DFT results

With DFT (PBE), we obtain for VCoSi (space group #62) a V/N of 12 Å3/atom. Measurements on VCoSi (Pnma) find a volume of 12.23 Å³/atom (293 K, diffraction).

With PET-OMAD-S (machine-learned potential), we obtain for Ti3AlN4 (space group #156) a formation energy of -1.5 eV/atom.

With revPBE, we obtain for Cd substituting for Na in K2NaCl3 (space group P-3m1) (1 in 4) (remark: doubtful: it includes the strain energy of another functional's geometry) a ΔE_sub of 3.1 eV.

With PBE+D3, we obtain for InGa3Al4P6As2 (space group #6) a calculated band gap of 1.3 eV.

With DFT (PBEsol), we obtain for the (110) surface of WAlAs (space group I4mm) (7.0 Å film) a calculated band gap of 0.0 eV.

With DFT (PBEsol), we obtain for the (11-20) R8 Ge surface (6.2-Å-thick slab passivated with hydrogen) an ionization potential of 4.7 eV.

With DFT-LDA, we obtain for Mg3PbO4 (space group I4mm) a calculated band gap of 2.6 eV.

Calculations on the (100) Ga3SbS4 surface (space group #139) (13.7 Å thin film) with DFT (PBE) (remark: doubtful) yield a density of states N(E) averaged over approximately E_F ± 0.2 eV of 0.376 states/eV per atom.

With DFT (PBEsol), we obtain for the (001) orthorhombic CrB surface (5.8 Å thin film) (remark: doubtful) a density of states N(E) averaged over approximately E_F ± 0.2 eV of 0.970 states/eV per atom.

Calculations on the (010) InGaAlN3 surface (space group #8) (14.7 Å thin film) with DFT-LDA yield an ionization potential of 5.5 eV.

With DFT (PBEsol), we obtain for the (10-10) HfN surface (space group #194) (8.1 Å thin film) a surface energy per unit area of 2.4 J/m2.

With HSEsol, we obtain for the (0001) β-Sn3N4 surface (8.6 Å thin film) a conduction band minimum below the vacuum level of 5.5 eV.